rhombohedral yttrium oxyfluoride in R$\bar{3}$m by r²SCAN => calculated least direct gap 5.49 eV; vs measured: band gap = 7.2 eV (powder)
aluminum vanadate in I$\bar{4}$ by r²SCAN => calculated least direct gap 3.96 eV